Computed values

formula, symmetry, theory, "κl,avg (300 K) [W/mK]", isotropic average of the lattice thermal conductivity tensor at 300 K in the absence of isotopic disorder [W/mK], experiment
cubic InP, F-43m, r2SCAN, 77.65, 78.51, "thermal conductivity = 68 W/(m K) (300 K, handbook value)"